Relaxed structures from a DFT study of interstitial F in ZnS (F-43m)

They can include metastable forms and reference structures, such as a clean host or a free molecule. Learned potentials proposed many of the starting structures, and made any amorphous part.

A periodic cell (FS64Zn64, charge +1), relaxed in r2SCAN:
129
Lattice="-10.7802 0 10.7802 0 10.7802 10.7802 -10.7802 10.7802 0" pbc="T T T"
Zn -8.094 8.079 0.021
Zn -8.086 5.387 2.704
Zn -10.793 8.087 2.723
Zn -5.402 8.07 2.739
Zn -8.155 10.764 2.782
S -12.125 12.193 3.872
S -4.065 4.069 3.994
S -6.758 6.729 4.074
S -9.537 9.449 4.148
Zn -2.623 2.787 5.222
Zn -10.782 5.387 5.396
Zn -5.378 5.399 5.391
Zn -13.468 8.143 5.446
Zn -8.111 8.085 5.414
Zn -2.686 8.078 5.397
Zn -5.396 10.774 5.415
Zn -10.903 10.93 5.367
Zn -8.104 13.468 5.417
S -14.653 12.005 6.484
F -11.686 8.602 6.626
S -13.155 10.508 6.575
S -6.639 3.936 6.73
S -9.327 6.613 6.744
S -4.036 6.724 6.744
S -12.128 14.8 6.724
S -6.746 9.42 6.752
S -9.483 12.107 6.763
Zn -10.774 2.686 8.086
Zn -7.998 5.294 8.088
Zn -13.475 5.381 8.094
Zn -10.643 7.88 8.134
Zn -16.174 8.083 8.092
Zn -5.384 8.08 8.086
Zn -8.096 10.764 8.088
Zn -2.69 10.775 8.085
Zn -10.775 13.495 8.097
Zn -5.397 13.473 8.085
Zn -13.453 16.167 8.071
Zn -8.082 16.173 8.098
Zn -10.772 18.858 8.084
Zn -16.211 13.522 8.265
Zn -13.371 10.693 8.783
S -9.399 4.008 9.435
S -6.714 6.701 9.427
S -9.472 9.413 9.414
S -4.036 9.42 9.428
S -6.759 12.122 9.421
S -9.436 14.832 9.449
S -12.115 17.499 9.427
S -12.136 6.727 9.455
S -17.485 12.064 9.456
S -14.763 14.797 9.461
S -14.913 9.352 9.636
S -12.039 12.234 9.645
Zn -8.085 8.059 10.749
Zn -5.399 10.774 10.749
Zn -10.75 5.377 10.766
Zn -18.849 13.451 10.79
Zn -8.087 13.475 10.779
Zn -16.159 16.16 10.793
Zn -10.774 16.182 10.806
Zn -5.392 16.169 10.779
Zn -13.465 18.852 10.766
Zn -13.445 8.016 10.894
Zn -10.714 10.744 10.888
Zn -16.228 10.777 10.945
Zn -13.48 13.529 10.943
S -12.124 4.059 12.09
S -9.419 6.724 12.123
S -6.751 9.414 12.087
S -20.188 12.1 12.115
S -4.058 12.129 12.085
S -17.506 14.806 12.133
S -6.75 14.83 12.119
S -14.804 17.493 12.113
S -12.112 20.193 12.105
S -14.845 6.711 12.171
S -17.583 9.411 12.222
S -12.114 9.416 12.181
S -14.832 12.131 12.207
S -9.402 12.135 12.168
S -12.103 14.87 12.211
S -9.437 17.525 12.161
Zn -10.724 2.744 13.383
Zn -5.41 8.048 13.411
Zn -2.713 10.765 13.397
Zn -5.393 13.476 13.431
Zn -13.45 5.391 13.469
Zn -10.743 8.056 13.503
Zn -8.07 10.75 13.465
Zn -13.47 10.773 13.531
Zn -16.196 13.49 13.542
Zn -10.764 13.476 13.515
Zn -18.852 16.166 13.481
Zn -13.48 16.208 13.535
S -14.821 20.158 14.719
S -12.117 6.722 14.834
S -14.829 9.419 14.85
S -9.412 9.424 14.835
S -12.119 12.127 14.849
S -6.737 12.125 14.783
S -20.204 14.815 14.819
S -9.41 14.813 14.849
S -17.504 17.513 14.821
S -17.542 12.114 14.861
S -14.822 14.831 14.858
S -12.132 17.542 14.871
Zn -5.423 10.702 16.017
Zn -10.774 10.768 16.176
Zn -8.084 13.435 16.167
Zn -13.476 13.475 16.194
Zn -21.54 16.167 16.174
Zn -16.157 16.194 16.197
Zn -18.849 18.855 16.174
S -12.12 9.421 17.523
S -14.824 12.12 17.531
S -9.421 12.11 17.526
S -17.521 14.826 17.526
S -12.121 14.819 17.533
S -20.199 17.512 17.52
S -14.796 17.553 17.549
S -17.476 20.218 17.503
Zn -18.854 21.533 18.846
S -12.117 12.117 20.21
S -14.831 14.821 20.211
S -17.52 17.525 20.227
S -20.194 20.199 20.205
Zn -13.47 13.473 21.54
Zn -21.548 21.547 21.545

A periodic cell (FS27Zn27, charge +1), relaxed in r2SCAN with forces of up to 0.27 eV/Å left:
55
Lattice="-8.0852 0 8.0852 0 8.0852 8.0852 -8.0852 8.0852 0" pbc="T T T"
Zn -5.384 5.373 0.025
Zn -5.345 2.724 2.665
Zn -8.086 5.396 2.712
Zn -5.398 8.088 2.783
S -4.027 4.115 3.991
S -9.415 9.418 4.045
S -6.748 6.715 4.087
Zn -2.265 3.131 5.017
Zn -8.089 2.704 5.395
Zn -10.777 5.392 5.39
Zn -5.359 5.411 5.418
Zn -8.053 8.105 5.425
F -11.555 10.435 6.519
S -6.72 4.032 6.738
S -9.43 6.742 6.734
S -4.022 6.754 6.739
S -6.708 9.448 6.74
S -9.292 12.264 6.738
S -12.471 9.114 7.072
Zn -10.758 2.731 8.09
Zn -8.066 5.409 8.08
Zn -2.702 5.405 8.069
Zn -5.371 8.104 8.087
Zn -0.051 8.098 8.12
Zn -8.045 10.802 8.066
Zn -10.707 7.965 8.21
Zn -5.612 2.754 8.291
S -9.41 4.07 9.445
S -6.72 6.751 9.423
S -9.438 9.469 9.394
S -4.02 9.452 9.419
S -12.123 12.099 9.406
S -6.736 12.133 9.449
S -12.165 6.729 9.486
S -9.447 14.804 9.45
S -14.908 9.387 9.554
Zn -5.364 5.402 10.746
Zn -8.066 8.139 10.732
Zn -8.089 2.744 10.822
Zn -10.738 5.46 10.765
Zn -2.706 8.107 10.754
Zn -10.781 10.788 10.787
S -9.388 6.794 12.113
S -12.116 9.449 12.145
S -6.727 9.48 12.096
S -9.433 12.121 12.134
S -14.79 12.169 12.13
S -12.11 14.826 12.115
Zn -5.468 8.038 13.336
Zn -7.984 5.518 13.454
Zn -10.762 8.111 13.479
Zn -13.457 10.813 13.482
S -9.422 9.445 14.836
S -12.117 12.147 14.836
S -14.77 14.888 14.881

A periodic cell (FS64Zn64, charge +1), relaxed in r2SCAN with forces of up to 0.12 eV/Å left:
129
Lattice="-10.7802 0 10.7802 0 10.7802 10.7802 -10.7802 10.7802 0" pbc="T T T"
Zn -8.089 5.387 2.702
Zn -5.399 8.08 2.727
Zn -8.094 10.778 2.731
S -4.043 4.112 3.974
S -12.094 12.123 4.011
S -6.742 6.72 4.064
S -9.452 9.428 4.064
Zn -2.286 3.117 5.002
Zn -5.375 5.4 5.41
Zn -8.086 8.087 5.398
Zn -10.765 10.795 5.417
Zn -5.391 10.786 5.394
F -14.258 13.093 6.524
S -6.733 4.025 6.742
S -9.438 6.736 6.739
S -4.038 6.747 6.734
S -12.14 9.438 6.739
S -6.737 9.432 6.739
S -9.42 12.139 6.738
S -12.013 14.943 6.726
S -15.19 11.796 7.077
Zn -10.785 2.702 8.089
Zn -13.475 5.392 8.085
Zn -8.091 5.401 8.085
Zn -2.709 5.399 8.066
Zn -10.776 8.084 8.087
Zn -5.391 8.091 8.085
Zn -0.02 8.086 8.092
Zn -8.078 10.783 8.085
Zn -10.766 13.48 8.066
Zn -8.085 16.165 8.089
Zn -13.428 10.628 8.229
Zn -5.633 2.751 8.308
S -9.437 4.053 9.437
S -12.134 6.748 9.434
S -6.735 6.738 9.428
S -9.435 9.44 9.425
S -4.043 9.432 9.43
S -12.15 12.141 9.402
S -6.737 12.133 9.429
S -14.834 14.8 9.411
S -9.441 14.821 9.431
S -12.144 17.506 9.43
S -14.871 9.387 9.508
S -17.631 12.085 9.564
Zn -13.466 2.712 10.775
Zn -10.774 5.414 10.777
Zn -5.388 5.397 10.775
Zn -13.456 8.076 10.816
Zn -8.084 8.093 10.771
Zn -2.698 8.089 10.777
Zn -10.783 10.794 10.762
Zn -5.391 10.783 10.765
Zn -0.016 10.783 10.784
Zn -13.49 13.472 10.784
Zn -8.085 13.479 10.773
Zn -10.788 16.169 10.779
Zn -5.391 16.168 10.777
Zn -8.101 18.857 10.8
Zn -8.146 2.741 10.859
Zn -16.197 10.772 10.858
S -12.118 4.063 12.126
S -14.842 6.755 12.123
S -9.427 6.758 12.127
S -6.736 9.441 12.117
S -12.12 9.456 12.125
S -14.825 12.131 12.139
S -9.444 12.137 12.113
S -4.041 12.136 12.109
S -17.51 14.843 12.14
S -12.138 14.815 12.12
S -6.742 14.826 12.125
S -14.821 17.513 12.121
S -9.447 17.506 12.141
S -12.137 20.211 12.135
S -17.544 9.411 12.169
S -20.23 12.115 12.155
Zn -13.451 5.47 13.427
Zn -5.39 8.086 13.448
Zn -8.092 10.796 13.443
Zn -2.71 10.796 13.445
Zn -5.377 13.484 13.437
Zn -10.741 2.732 13.455
Zn -8.068 5.43 13.475
Zn -10.755 8.13 13.468
Zn -13.476 10.784 13.485
Zn -16.171 13.483 13.484
Zn -10.788 13.479 13.475
Zn -13.478 16.167 13.475
Zn -10.79 18.863 13.483
S -12.106 6.779 14.808
S -14.824 9.436 14.828
S -9.411 9.462 14.828
S -17.519 12.135 14.829
S -12.129 12.131 14.825
S -6.742 12.156 14.799
S -14.824 14.826 14.827
S -9.438 14.818 14.827
S -20.191 14.854 14.819
S -17.502 17.545 14.833
S -12.14 17.516 14.83
S -14.814 20.214 14.807
Zn -5.498 10.692 16.04
Zn -10.687 5.509 16.143
Zn -13.47 8.101 16.169
Zn -8.06 8.124 16.168
Zn -10.787 10.787 16.172
Zn -18.856 13.494 16.17
Zn -13.479 13.477 16.174
Zn -8.103 13.475 16.175
Zn -16.167 16.175 16.172
Zn -10.787 16.17 16.173
Zn -13.482 18.861 16.174
S -12.127 9.437 17.521
S -14.824 12.128 17.52
S -9.437 12.129 17.524
S -17.514 14.831 17.52
S -12.131 14.823 17.521
S -14.825 17.525 17.524
S -20.163 17.576 17.536
S -17.506 20.238 17.572
Zn -13.477 10.786 18.867
Zn -8.14 10.784 18.9
Zn -16.167 13.479 18.864
Zn -16.176 18.83 18.891
S -12.128 12.133 20.215
S -14.821 14.827 20.214
S -17.534 17.511 20.228
S -20.236 20.196 20.234

A periodic cell (FS27Zn27, charge +1), relaxed in HSE06 with forces of up to 0.12 eV/Å left:
55
Lattice="-8.0852 0 8.0852 0 8.0852 8.0852 -8.0852 8.0852 0" pbc="T T T"
Zn -5.396 5.395 0.021
Zn -2.648 0.242 2.648
Zn -5.416 2.724 2.722
Zn -8.061 5.341 2.722
Zn -2.71 5.383 2.71
Zn -5.415 8.068 2.716
S -4.057 4.035 4.059
S -6.749 6.701 4.058
S -9.413 9.478 4.099
Zn -2.724 2.724 5.418
Zn -10.571 5.205 5.433
Zn -5.411 5.366 5.412
Zn -0.02 5.396 5.399
Zn -8.064 8.075 5.394
Zn -2.714 8.067 5.413
Zn -5.777 0.276 5.778
S -9.418 6.714 6.723
S -4.054 6.703 6.75
S -6.726 9.428 6.73
S -6.752 3.997 6.755
S -12.115 9.403 6.768
S -9.424 12.106 6.752
Zn -10.808 2.744 8.079
Zn -2.722 5.341 8.062
Zn -8.09 5.371 8.092
Zn -10.792 8.018 8.102
Zn -5.393 8.073 8.066
Zn -13.525 10.712 8.097
Zn -8.088 10.748 8.088
Zn -8.247 16.148 8.246
S -9.441 4.041 9.448
S -6.722 6.713 9.423
S -9.41 9.351 9.411
S -4.095 9.479 9.412
S -12.09 11.978 9.368
S -6.749 12.107 9.424
S -12.149 6.72 9.46
S -14.878 9.402 9.478
S -9.577 14.733 9.58
Zn -5.429 5.205 10.57
Zn -8.076 2.741 10.812
Zn -8.101 8.02 10.792
Zn -10.763 10.67 10.767
S -11.777 14.516 11.783
S -9.455 6.719 12.149
S -12.134 9.397 12.136
S -6.766 9.406 12.117
S -9.367 11.981 12.094
S -14.79 12.164 12.139
F -12.961 14.811 12.957
Zn -8.097 10.712 13.526
Zn -13.464 10.771 13.461
S -12.138 12.16 14.791
S -9.478 9.403 14.88
S -14.986 14.806 14.991

A periodic cell (FS27Zn27, net moment 1 μB), relaxed in HSE06 with forces of up to 0.11 eV/Å left:
55
Lattice="-8.0852 0 8.0852 0 8.0852 8.0852 -8.0852 8.0852 0" pbc="T T T"
Zn -0.148 0.076 0.148
Zn -2.622 0.185 2.62
Zn -5.405 2.686 2.723
Zn -2.711 5.388 2.711
Zn -5.41 8.078 2.709
S -4.054 4.02 4.057
S -6.746 6.71 4.053
S -9.404 9.477 4.063
Zn -2.724 2.686 5.407
Zn -5.403 5.372 5.404
Zn -8.085 8.076 5.388
Zn -2.706 8.077 5.408
Zn -8.087 13.486 5.433
Zn -5.696 0.089 5.695
S -6.739 3.998 6.741
S -9.421 6.707 6.727
S -4.049 6.712 6.746
S -12.138 9.375 6.741
S -6.727 9.407 6.735
S -9.443 12.084 6.75
Zn -10.812 2.767 8.064
Zn -8.084 5.367 8.085
Zn -10.79 8.03 8.086
Zn -5.388 8.071 8.089
Zn -13.487 10.728 8.077
Zn -8.09 10.742 8.089
Zn -10.799 13.432 8.082
Zn -5.428 13.486 8.088
S -6.729 6.705 9.428
S -9.418 9.355 9.42
S -4.059 9.48 9.401
S -12.108 12.011 9.387
S -6.745 12.082 9.442
S -9.443 4.047 9.451
S -12.151 6.72 9.451
S -14.849 9.445 9.477
S -9.48 14.761 9.482
Zn -13.448 13.407 10.705
Zn -8.062 2.762 10.816
Zn -8.086 8.033 10.793
Zn -10.766 10.71 10.768
Zn -8.079 13.431 10.796
S -11.653 14.522 11.66
S -12.14 9.409 12.143
S -6.738 9.379 12.141
S -9.382 12.013 12.11
S -14.804 12.167 12.145
S -9.446 6.716 12.152
F -13.23 14.523 13.22
Zn -8.078 10.728 13.489
Zn -13.479 10.791 13.474
Zn -10.702 13.403 13.453
S -12.146 12.162 14.804
S -9.477 9.445 14.852
S -15.069 14.811 15.075

A periodic cell (FS27Zn27, charge -1), relaxed in HSE06:
55
Lattice="-8.0852 0 8.0852 0 8.0852 8.0852 -8.0852 8.0852 0" pbc="T T T"
Zn -0.001 0.003 0.001
Zn -2.691 2.692 0.022
Zn -5.397 5.398 0.025
Zn -2.688 0.027 2.691
Zn -0.021 2.692 2.693
Zn -8.063 5.397 2.692
Zn -5.395 8.068 2.693
S -4.042 4.035 4.044
S -6.738 6.736 4.05
S -9.427 9.425 4.051
Zn -5.396 0.027 5.398
Zn -8.065 2.694 5.396
Zn -5.391 5.394 5.394
Zn -0.023 5.396 5.398
Zn -8.09 8.081 5.424
Zn -2.692 8.068 5.395
Zn -10.777 10.779 5.396
S -6.738 4.043 6.742
S -9.46 6.703 6.713
S -4.046 6.737 6.742
S -12.122 9.425 6.746
S -6.719 9.443 6.722
S -9.427 12.117 6.746
Zn -5.394 2.692 8.066
Zn -8.085 5.424 8.087
Zn -2.689 5.396 8.063
Zn -10.748 8.082 8.084
Zn -5.423 8.082 8.091
Zn -8.085 10.748 8.088
S -12.123 12.123 9.324
S -9.43 4.042 9.433
S -12.123 6.737 9.434
S -14.822 9.427 9.434
S -4.046 9.426 9.432
S -6.742 12.118 9.431
S -9.43 14.819 9.433
S -6.708 6.701 9.465
S -9.451 9.444 9.454
Zn -8.081 8.082 10.749
Zn -10.778 5.394 10.78
Zn -5.394 10.778 10.778
Zn -10.859 10.864 10.859
Zn -13.388 13.395 10.869
S -9.429 6.737 12.126
S -12.129 9.326 12.13
S -6.743 9.425 12.126
S -14.932 12.123 12.136
F -12.127 12.135 12.131
S -9.323 12.124 12.126
S -12.126 14.937 12.129
Zn -13.4 10.862 13.402
Zn -10.871 13.392 13.389
S -9.432 9.428 14.824
S -14.824 14.82 14.828
S -12.133 12.124 14.938

A periodic cell (FS27Zn27, charge +1), relaxed in DD-RSH-CAM:
55
Lattice="-8.0852 0 8.0852 0 8.0852 8.0852 -8.0852 8.0852 0" pbc="T T T"
Zn -5.4 5.391 0.021
Zn -2.657 0.25 2.659
Zn -5.418 2.723 2.723
Zn -8.066 5.345 2.725
Zn -2.711 5.379 2.715
Zn -5.411 8.061 2.713
S -4.063 4.035 4.065
S -6.753 6.709 4.06
S -9.408 9.483 4.097
Zn -2.723 2.722 5.418
Zn -10.568 5.21 5.414
Zn -5.417 5.367 5.416
Zn -0.02 5.391 5.4
Zn -8.072 8.075 5.397
Zn -2.715 8.063 5.414
Zn -5.779 0.255 5.778
S -9.422 6.708 6.724
S -6.725 9.431 6.725
S -6.749 3.984 6.753
S -4.058 6.706 6.754
S -12.116 9.392 6.755
S -9.427 12.108 6.752
Zn -10.812 2.747 8.075
Zn -2.723 5.344 8.067
Zn -8.083 5.367 8.087
Zn -10.786 8.021 8.098
Zn -5.394 8.077 8.069
Zn -13.523 10.697 8.094
Zn -8.085 10.748 8.085
Zn -8.256 16.148 8.257
S -9.443 4.047 9.443
S -6.716 6.711 9.422
S -9.405 9.355 9.409
S -4.095 9.483 9.411
S -12.088 11.969 9.362
S -6.753 12.108 9.43
S -12.142 6.715 9.451
S -14.881 9.401 9.484
S -9.582 14.739 9.585
Zn -5.413 5.209 10.569
Zn -8.074 2.75 10.813
Zn -8.095 8.019 10.787
Zn -10.767 10.662 10.767
S -11.799 14.537 11.802
S -9.45 6.719 12.147
S -12.142 9.394 12.142
S -6.755 9.394 12.117
S -9.361 11.969 12.089
S -14.781 12.175 12.138
F -12.952 14.833 12.947
Zn -8.091 10.7 13.523
Zn -13.461 10.778 13.466
S -12.133 12.177 14.786
S -9.479 9.401 14.881
S -14.998 14.803 15

A periodic cell (FS27Zn27, net moment 1 μB), relaxed in DD-RSH-CAM:
55
Lattice="-8.0852 0 8.0852 0 8.0852 8.0852 -8.0852 8.0852 0" pbc="T T T"
Zn -0.154 0.084 0.154
Zn -2.618 0.222 2.621
Zn -5.407 2.687 2.726
Zn -2.71 5.389 2.713
Zn -5.408 8.074 2.709
S -6.753 6.708 4.045
S -4.058 4.029 4.059
S -9.39 9.483 4.079
Zn -2.726 2.687 5.408
Zn -5.406 5.379 5.406
Zn -8.082 8.065 5.396
Zn -2.711 8.074 5.411
Zn -8.082 13.488 5.437
Zn -5.675 0.046 5.674
S -6.738 4.003 6.743
S -9.432 6.697 6.721
S -12.13 9.36 6.729
S -6.731 9.419 6.731
S -9.444 12.085 6.748
S -4.044 6.705 6.756
Zn -10.815 2.766 8.064
Zn -8.079 5.375 8.084
Zn -10.784 8.026 8.089
Zn -5.394 8.068 8.081
Zn -13.488 10.711 8.065
Zn -8.092 10.746 8.093
Zn -10.792 13.43 8.093
Zn -5.435 13.487 8.083
S -9.442 4.054 9.442
S -12.151 6.716 9.447
S -6.713 6.7 9.434
S -9.423 9.364 9.426
S -4.076 9.482 9.393
S -12.122 12.008 9.379
S -6.747 12.086 9.447
S -14.848 9.449 9.485
S -9.492 14.779 9.494
Zn -13.447 13.397 10.721
Zn -8.065 2.768 10.815
Zn -8.086 8.026 10.786
Zn -10.768 10.721 10.768
Zn -8.092 13.431 10.793
S -11.656 14.547 11.66
S -12.136 9.412 12.137
S -6.728 9.362 12.132
S -9.376 12.006 12.121
S -9.445 6.72 12.156
S -14.807 12.164 12.153
F -13.214 14.508 13.2
Zn -10.715 13.397 13.448
Zn -8.062 10.713 13.49
Zn -13.471 10.79 13.474
S -9.482 9.449 14.848
S -12.147 12.168 14.808
S -15.074 14.818 15.078

A periodic cell (FS27Zn27, charge -1), relaxed in DD-RSH-CAM with forces of up to 0.15 eV/Å left:
55
Lattice="-8.0852 0 8.0852 0 8.0852 8.0852 -8.0852 8.0852 0" pbc="T T T"
Zn -2.689 2.689 0.028
Zn -5.401 5.4 0.03
Zn -2.687 0.03 2.688
Zn -0.025 2.689 2.691
Zn -8.058 5.4 2.687
Zn -5.399 8.063 2.689
S -4.041 4.039 4.047
S -6.743 6.74 4.055
S -9.423 9.421 4.057
Zn -5.399 0.031 5.401
Zn -8.06 2.688 5.398
Zn -5.395 5.394 5.396
Zn -0.027 5.399 5.402
Zn -8.088 8.081 5.435
Zn -2.687 8.064 5.399
Zn -10.776 10.776 5.395
S -6.744 4.048 6.747
S -9.473 6.69 6.699
S -4.051 6.739 6.744
S -12.115 9.422 6.748
S -6.704 9.458 6.708
S -9.426 12.112 6.747
Zn -8.085 0.003 8.086
Zn -5.397 2.688 8.062
Zn -8.085 5.434 8.087
Zn -2.684 5.4 8.061
Zn -10.738 8.082 8.085
Zn -5.431 8.08 8.089
Zn -8.086 10.739 8.087
S -12.122 12.123 9.316
S -9.424 4.048 9.428
S -12.117 6.74 9.43
S -14.825 9.429 9.434
S -4.055 9.421 9.426
S -6.744 12.11 9.429
S -9.429 14.824 9.433
S -6.696 6.691 9.477
S -9.465 9.459 9.47
Zn -8.084 8.081 10.742
Zn -10.777 5.393 10.777
Zn -5.392 10.778 10.779
Zn -10.872 10.875 10.874
Zn -13.375 13.379 10.882
S -9.429 6.739 12.121
S -12.128 9.316 12.13
S -6.744 9.422 12.117
S -14.94 12.124 12.135
F -12.127 12.134 12.131
S -9.313 12.124 12.125
S -12.128 14.944 12.131
Zn -13.386 10.874 13.388
Zn -10.883 13.377 13.376
S -9.431 9.43 14.827
S -14.824 14.822 14.827
S -12.133 12.123 14.945
